At the r²SCAN+rVV10 level, an antipolar Pbca Hf0.5Zr0.5O2 (201) slab in vacuum (5 cation layers) (Miller indices referred to a 10.0 × 5.2 × 5.1 Å cell, alternating Hf and Zr planes, clean surface) (remark: not checked against measurements; it may have no barrier to the lower form; only metastable) shows an average bond distance in metal layer 1 counting from the face with the higher vacuum energy of 2.079 Å, an average bond distance in metal layer 2 counting from the face with the higher vacuum energy of 2.137 Å, an average bond distance in metal layer 3 counting from the face with the higher vacuum energy of 2.159 Å, an average bond distance in metal layer 4 counting from the face with the higher vacuum energy of 2.143 Å and an average bond distance in metal layer 5 counting from the face with the higher vacuum energy of 2.061 Å. At the PBE0-D3(BJ)/SMD//B3LYP-D4 level, the oxidation of the Si–Si bond in the silicon cluster model Si(OH)3-SiH3 by HO2⁻ in aqueous solution (3 additional explicit water molecules, 1 M etchant, stepwise oxidation) (remark: this method missed its lab check; the change with temperature is unreliable) shows a per-bond log10 TST rate (rate in s⁻¹) for 1 M etchant at T = 80 °C of 7.8. According to RPBE, regular Zn-O bonding site near the all-amorphous interface of SiO2 on InGaZnO4 (0.6 Å into the amorphous SiO2 from interface 1, total charge 0, reaction: among the atoms of Zn-O + NH3, a step that breaks In-O, In-O, Zn-O, Zn-O, Zn-O, Si-N and N-H and forms In-O, Zn-N, Zn-O, Zn-N and O-H) (remark: one path at one site in one model; a more direct path may be much lower; may include a change elsewhere in the stack; not checked against measurements) has a forward reaction barrier of 4.54 eV and an Ea,rev of 1.82 eV. According to RPBE, a Mo adatom on Pt(111) (no reaction with the surface) (remark: the same calculation in r2SCAN+rVV10 missed its lab check) has an energy gain on adsorption of an isolated atom, E(slab) + E(free atom) − E(adatom/slab) of 4.30 eV. At the scalar-relativistic r²SCAN level, an isolated pair of neutral Ti and Ag atoms (lowest electronic state found, head-on collision, by centre-of-mass energy) (remark: not checked against measurements) shows a distance of closest approach r0 at E = 1000 eV of 0.599 Å and a distance of closest approach r0 at E = 3000 eV of 0.4125 Å. According to transition-state theory on r²SCAN+rVV10 (no better than guessing on published processes), the initial uptake of (cyclopentadienyl)trimethoxohafnium after the inhibitor bis(dimethylamino)dimethylsilane (100 Pa; a full layer wherever it stays) on clean (111) surface of copper in comparison with amorphous HfO2 bearing 6.7 OH per square nanometer (precursor partial pressure 10 Pa) (remark: this method missed its lab check on sticking probabilities; first steps on ideal surfaces, not a film's selectivity; one patch of a glass that a learned potential made; the limits are for a further step that takes 1 s or no time; this approach missed its lab check on selectivity; uptake on HfO2 is rough) has a minimum log10 ratio of the uptake rate on Cu(111) to that on HfO2 at 150 °C of 9.4, a minimum log10 ratio of the uptake rate on Cu(111) to that on HfO2 at 250 °C of 6.0, a minimum log10 ratio of the uptake rate on Cu(111) to that on HfO2 at 350 °C of 4.6, an upper bound on log10 of the uptake-rate ratio, Cu(111) to HfO2, at 150 °C of 11.0, an upper bound on log10 of the uptake-rate ratio, Cu(111) to HfO2, at 250 °C of 9.8 and an upper bound on log10 of the uptake-rate ratio, Cu(111) to HfO2, at 350 °C of 8.8. At the DFT-r2SCAN level, a Ga atom (bonded to 5 O at 1.87 to 2.04 Å) in amorphous mixed oxide of indium, gallium and zinc in the atomic proportions 1:1:4 (pristine, quenched model 3) (remark: such values missed their lab check; a learned potential made the glass) shows a NQCC C_Q for Ga-71 of -12.9 MHz and a ηQ of 0.37. At the r²SCAN ΔSCF on r²SCAN+rVV10 geometries level, a Ta atom (bonded to 5 Cl, and to O of the surface) of intact adsorbed TaCl5 on amorphous InGaZnO4 surface with OH at an areal density of 6.9 nm⁻² (θ = 0.86 nm⁻²) (remark: its lab check passed, but had no case like this; one small patch, and a learned potential made the glass; the surface is metastable, as it has a lower form; its calibration, in a metal, may not carry over; at best metastable, as a reacted form is lower; a bond of the surface opens; less sure, as electrons probably drifted into a level that the hole pulls down; less sure for a transition metal in a compound) shows a Ta 4f7/2 core ionization energy (relative to the vacuum level of the surface with no adsorbate, calibrated using one experimental peak) of 31.36 eV. According to DFT-HSE06, a Ni interstitial (Ni(i)) in wurtzite GaN (q = +2, S = 1, approx. C3v) has a total spin population on the Ga atoms of 0.05 electrons, a total spin population on the N atoms of 0.43 electrons and a total spin population on the Ni atoms of 1.52 electrons. At the r²SCAN+rVV10 level, the reaction O-H* + Hf(NMe2)4 → O-Hf(NMe2)3* + HNMe2 (Hf(NMe2)4 = tetrakis(dimethylamido)hafnium) at a full inhibitor layer of (dimethylamino)trimethylsilane (bound by SiMe3(NMe2) + H* → SiC3H9* + C2H7N; 2.7 per nm²), less one molecule per cell, on a-Al2O3 slab with 7.2 surface OH per nm² (1.11 nm² of surface per supercell) (remark: one patch of a glass that a learned potential made; the slab has a lower form) shows a Bader atomic charge of the O atom taking part in the reaction, at the transition state of -1.48 e, a Bader atomic charge of the H atom taking part in the reaction, at the transition state of 0.57 e, a Bader atomic charge of the Hf atom taking part in the reaction, at the transition state of 2.50 e and a Bader atomic charge of the N atom taking part in the reaction, at the transition state of -1.24 e. At the detailed balance with unit sticking on r²SCAN+rVV10//rev-vdW-DF2 level, HCN adsorbed on the Ir(111) surface (remark: the same calculation in rev-vdW-DF2 missed its lab check on binding energies) shows a log10 k_des (s⁻¹) at 200 °C of -0.2, a log10 k_des (s⁻¹) at 300 °C of 2.8 and a log10 k_des (s⁻¹) at 400 °C of 4.8. At the ωB97M-V//ωB97X-D3(BJ) level, the gas-phase ion-pair formation e⁻ + RhCp(CO)2 → Rh(CO)2⁺ + Cp⁻ + e⁻ (remark: not checked against measurements; a ground state's spin is unsure) shows a thermochemical threshold at 0 K of 9.61 eV. According to harmonic transition-state theory on r²SCAN+rVV10//rev-vdW-DF2, the step from cyclo[CH(O)CH2CH2CHCHCH]* and O* (initial state) to cyclo[CH(O)CH2CHCHCHCH]* and OH* (final state) on the Rh(111) facet (remark: the same calculation in rev-vdW-DF2 missed its lab check on barriers; the slab's lower magnetic state isn't used) has a log10 of the forward reaction rate per site in s⁻¹ at unit coverages and 200 °C of -0.6, a log10 of the forward reaction rate per site in s⁻¹ at unit coverages and 300 °C of 1.8, a log10 of the forward reaction rate per site in s⁻¹ at unit coverages and 400 °C of 3.5 and a log10 of the backward rate constant in site⁻¹ s⁻¹ at 300 °C and unit coverages of 1.7. At the r²SCAN with HSE06 band edges level, a Co dopant on an Al site (Co(Al)) in monoclinic ordered In0.125Al0.875N (Cm, no. 8) (ordered alloy, Wyckoff position 4b, coordinated by 4 N at an average distance of 1.89 Å) (remark: this method missed its lab check) shows a most positive thermodynamically stable charge state of 2 e and a lowest thermodynamically stable charge state of -1 e. According to DFT-r2SCAN, the recoil ejection of F from the surface of fluorinated monoclinic HfO2(001), with 7.6 bridging F per nm² (kick 25° from the outward normal at a random open azimuth to the F atom, which has 2 F-Hf bonds to the surface and is outermost, 1.06 nm² cell at 0 K) (remark: not checked against measurements) has an E_removal (neutral F to infinite separation, unrelaxed) of 7.33 eV. According to ωB97M-V//ωB97X-D3(BJ), the gas-phase dissociative electron attachment e⁻ + TiOI → TiO + I⁻ (remark: not checked against measurements) has a thermochemical threshold at 0 K of 0.37 eV. According to ωB97M-V//ωB97X-D3(BJ), the gas-phase dissociation ScEtCl2⁻ (rearranged) → ScCl2 + C2H5⁻ (remark: not checked against measurements; unsure, as CCSD(T) disagrees) has a reaction energy for dissociation at 0 K of 4.30 eV. According to RPBE-D3//r²SCAN+rVV10, atomic F adsorbed on Si(111), with one F on each top Si atom (θ = 0.87 nm⁻²) (remark: not checked against measurements; an idealized termination; a bond of the surface opens) has an adsorption energy E_ads (negative = exothermic) of -3.26 eV and an adsorption energy using one-half the total energy of free F2 as the zero of -2.28 eV. According to transition-state theory on optB88-vdW//r²SCAN+rVV10, tetrakis(dimethylamido)hafnium adsorbed on a full inhibitor layer of butanal (bound by butanal → C4H7O* + ½ H2; 4.0 per nm²), less one molecule per cell, on bare W(110) (1.48 nm² cell, gas at 10 Pa) (remark: not checked against measurements; with estimated vibrations) has a log10 of the equilibrium fractional coverage by the intact molecule at 250 °C, ignoring reactions of -3.6. At the HSE06 on r²SCAN+rVV10 geometries level, Sc-doped layered hexagonal AlN (50% of cation sites, layers held flat) (in-plane lattice fixed to that of wurtzite (0001) at -3% biaxial strain, one Al24Sc24N48 special quasirandom structure) (remark: not checked against measurements) shows a ΔE relative to the wurtzite film of 250.6 meV per formula unit. According to r²SCAN+rVV10//rev-vdW-DF2, TiBr4(g) + 4 SiH4(g) → TiSi2(s) + 2 SiBr2(g) + 8 H2(g) (remark: this method missed its lab check, putting depositions too far uphill) has a ZPE-uncorrected reaction energy (electronic energies only) of 3.25 eV, a reaction free energy ΔG(T = 200 °C, pi = 1 bar for each gas) of 0.17 eV, a reaction free energy ΔG(T = 300 °C, pi = 1 bar for each gas) of -0.41 eV and a reaction free energy ΔG(T = 400 °C, pi = 1 bar for each gas) of -1.00 eV. According to rev-vdW-DF2, AlB2-type HfB2 has a V/N of 9.9 Å³/atom. In the lab, HfB2 (P6/mmm) shows a volume of 9.90 Å³/atom (diffraction). According to HSE06 on r²SCAN+rVV10 geometries, vacancy-compensated antipolar Pbca-Hf0.5Zr0.5O2 (6.25 cation% Al, 6.25 cation% Y, 3.12% of O sites vacant) (zero external stress, random alloy modelled by one Hf14Zr14Al2Y2O62 SQS) (remark: not checked against measurements) has a highest occupied electronic level measured from that of the polar Pca2_1 structure, with energies lined up at the anions of -0.04 eV and a conduction band minimum relative to that of the polar Pca21 phase (aligned at the anions) of 0.27 eV. At the DFT (LDA) level, an α-In2Se3-type monolayer of In2S3 at the transition state of uniform reversal with its dipole like the polar form's (the polar form is taken with its fourfold metal below and sixfold above, in an applied vertical field D/ε0, positive upward, atoms held fixed) (remark: not checked against measurements) shows a relative energy with respect to the polar structure at -2 V/nm of 66.04 meV per 5-atom cell, a relative energy with respect to the polar structure at -1 V/nm of 46.60 meV per 5-atom cell, a relative energy with respect to the polar structure at -0.4 V/nm of 34.96 meV per 5-atom cell, a relative energy with respect to the polar structure at 0 V/nm of 27.21 meV per 5-atom cell, a relative energy with respect to the polar structure at 0.4 V/nm of 19.48 meV per 5-atom cell and a relative energy with respect to the polar structure at 1 V/nm of 7.9 meV per 5-atom cell. At the r²SCAN with HSE06 band edges level, a Ru interstitial (Ru(i)) in 2H-AlN (remark: a lower state may be missing; not converged with the cell's size; less sure for a partly filled d or f shell; the host's gap may be too narrow) shows a (-1/-2) thermodynamic transition level above the valence band edge of 4.97 eV and a (-1/-2) thermodynamic transition level below the conduction band edge of 0.63 eV. At the r²SCAN+rVV10 level, a shorted capacitor of wurtzite ZnO (0001) between Pd(111) electrodes (8 cation planes thick, fcc Pd strained to fit the film, abrupt single-domain model, planes counted from the interface that the polarization points away from) (remark: not checked against measurements) shows a DOS at the Fermi level in cation layer 1 of 0.051 per eV per cation, a DOS at the Fermi level in cation layer 2 of 0.0049 per eV per cation, a DOS at the Fermi level in cation layer 3 of 0.00068 per eV per cation, a DOS at the Fermi level in cation layer 4 of 0.00023 per eV per cation, a DOS at the Fermi level in cation layer 5 of 0.00053 per eV per cation and a DOS at the Fermi level in cation layer 6 of 0.0025 per eV per cation. At the ωB97M(2)//PBE0-D3(BJ) level, the gas-phase reaction [CuEt]2 → 2 CuEt (remark: not checked against measurements; the dimer is a loose pair) shows an enthalpy change of dissociation at 298 K of 140.0 kJ mol⁻¹. At the LDA + Kubo-Greenwood on PBEsol geometries level, randomly located aluminum vacancy defects (V_Al) in orthorhombic TiAl2 (Cmmm, no. 65) (Al-site fraction 9%, overall site fraction 6.2/100, no phonons, direction-averaged) (remark: not checked against measurements) shows a residual resistivity ρ0 of 96.4 micro-ohm cm and a concentration-normalised residual resistivity of the defects of 15 μΩ cm per % of sites. According to RPBE//rev-vdW-DF2, loss of one H atom from adsorbed CH4 to the surface, forming CH3* and H*, on Al-terminated RuAl(100) has a forward activation barrier from the adsorbed reactant of 1.74 eV and a saddle-point energy with respect to the gaseous reactant of 1.78 eV. According to transition-state theory on PBE0-D3(BJ), the gas-phase reaction SiH3(SMe) → SiH2 + MeSH (remark: not checked against measurements; the saddle lies below the separated products) has a base-10 logarithm of the high-pressure limiting rate constant (in s⁻¹) at 200 °C of -14.3, a base-10 logarithm of the high-pressure limiting rate constant (in s⁻¹) at 300 °C of -8.8 and a base-10 logarithm of the high-pressure limiting rate constant (in s⁻¹) at 400 °C of -4.9. According to r²SCAN+rVV10, InCp adsorbed on fluorinated bixbyite In2O3(111), with 10.1 F per nm² (molecular adsorption, coverage 0.56 nm⁻²) (remark: one of several forms of this termination; a bond of the surface opens) has a shortest interfacial In–In bond (adsorbate–surface) of 2.70 Å, a length of the shortest adsorbate-to-surface In-F bond of 2.15 Å, a largest In-C bond length change, adsorbed minus free molecule of 0.426 Å and a largest change in C-C bond length on adsorption of 0.037 Å. According to ωB97M(2) with measured sublimation enthalpies and rev-vdW-DF2's formation energy of the solid, the reaction 3 Ir(Me-amd)(CO)2(g) + 5/2 Si2H6(g) → Ir3Si5(s) + 3 CH3CHNCH3(g) + 3 HCN(g) + 6 CO(g) + 9 H2(g) (Me-amd: N,N'-dimethylacetamidinate) (remark: the same calculation in ωB97M-V missed its lab check) has an enthalpy change of the reaction at 298 K of 1.85 eV.